* cubic PbF₂, pressurized to 10 GPa: GW (G0W0@PBEsol) theoretical smallest direct gap 6.575 eV [observed: PbF2 (CaF2 type, Fm-3m) at ambient pressure: band gap 5.0 eV (approximate)]
* TaMo₂ (space group I4/mmm): PBEsol density 12.88 g/cm³, mean distance to the nearest neighbour 2.730 Å, lattice constant a 3.170 Å, lattice constant c 9.569 Å, mean distance from the Ta site to its 8 nearest neighbours 2.773 Å
* TlScSe₂ (space group I4/mcm): r2SCAN density 5.845 g/cm³, mean distance to the nearest neighbour 2.816 Å, lattice constant a 8.142 Å, lattice constant c 6.982 Å, mean distance from the Sc site to its 4 nearest neighbours 2.590 Å
* In2BPSb2 (space group I-4m2): PBEsol density 5.593 g/cm³, mean distance to the nearest neighbour 2.457 Å, lattice constant a 4.089 Å, lattice constant c 18.28 Å, mean distance from the B site to its 4 nearest neighbours 2.379 Å
* TaRhCoAl (space group P4mm): MACE-MPA-0 (machine-learned potential) elastic constant C44 89.95 GPa, Poisson's ratio (Hill average) 0.328, longitudinal speed of sound in a polycrystal 5.484 km/s, transverse speed of sound in a polycrystal 2.774 km/s, elastic Debye temperature 385.1 K
* wurtzite ZnS, uniaxially strained by +0.8% along [0001]: PBEsol volume 19.2 Å³ per atom [observed: unstrained ZnS (P63mc): volume 19.81 Å³/atom (diffraction)]
* Rb₂HgO₂ (space group I4/mmm): PBE hole mass (harmonic mean over directions) 2.174 m_e
* NaCl-type CaS, uniaxially strained by +2% along [001]: PBEsol hole mass (harmonic mean over directions) 0.478 m_e, shear modulus (Hill average) 40.73 GPa, Young's modulus (Hill average) 99.01 GPa, energy relative to the unstrained cell 3.361 meV/atom, uniaxial stress, positive in tension 2.335 GPa
* SnGeSi4 (space group I-4m2), +1.5% biaxial strain in the (001) plane: PET-OMAD-S (machine-learned potential) mean lattice thermal conductivity at 300 K 27.98 W/(m K), lattice thermal conductivity across the c axis at 300 K 32.96 W/(m K), mean lattice thermal conductivity at 300 K with a single isotope of each element 30.85 W/(m K)
* Zn2SSe (space group P3m1): PBEsol density 4.824 g/cm³, mean distance to the nearest neighbour 2.352 Å, lattice constant a 3.881 Å, lattice constant c 6.380 Å, mean distance from the Zn site to its 4 nearest neighbours 2.383 Å
* antifluorite Li2Se (space group Fm-3m), at 1.5 GPa: r2SCAN+D4 mean electron effective mass 0.36 electron masses
* hexagonal WC: r2SCAN resistivity times mean free path, ρλ (along c) 31.61 10⁻¹⁶ Ω m²
* hexagonal close-packed Zn: MACE-MPA-0 (machine-learned potential) bulk modulus 55 GPa [observed: bulk modulus 59.8 GPa (hcp, isothermal)]
* chalcopyrite GaAlP₂: PBEsol (remark: doubtful) mean electron effective mass 0.34 electron masses
* NaNbN₂ (space group R3̄m): PBE volume 12.1 Å³ per atom
* cubic SrF₂ (space group Fm3̄m): PBEsol lowest optical phonon at the zone centre (negative if imaginary) 216.5 cm⁻¹, mean lattice thermal conductivity at 300 K 8.571 W/(m K), mean lattice thermal conductivity at 300 K with a single isotope of each element 8.583 W/(m K) [observed: thermal conductivity 0.1 W/(cm K), or 10 W/(m K)]
* W₂N (space group I4₁/amd): PBE theoretical band gap 0.00 eV
* Ti₂Cd (space group I4/mmm), biaxial ε_∥ = +1.6%, (001) plane: r2SCAN lowest optical phonon at the zone centre (negative if imaginary) 105.3 cm⁻¹
* Pt₂Al₃ (space group P3̄m1), biaxial ε_∥ = +3%, (0001) plane: PBEsol (remark: doubtful) Drude plasma energy (along c) 4.428 eV
* SrPbW2O8 (space group I-4): PBEsol bulk modulus 73 GPa
* rhombohedral KNbO₃, biaxial ε_∥ = -0.75%, (0001) plane: PBE mean electron effective mass 0.70 electron masses
* Mo₃Ag (space group Pm3̄m): PBE formation energy 0.41 eV per atom
* MoW2 (space group I4/mmm): PBEsol (remark: without LO-TO splitting) highest zone-center phonon frequency 248 cm⁻¹
* wurtzite AlN, pressurized to 2 GPa: PBEsol volume 10.4 Å³ per atom [observed: AlN (P63mc) at ambient pressure: volume 10.43 Å³/atom (diffraction)]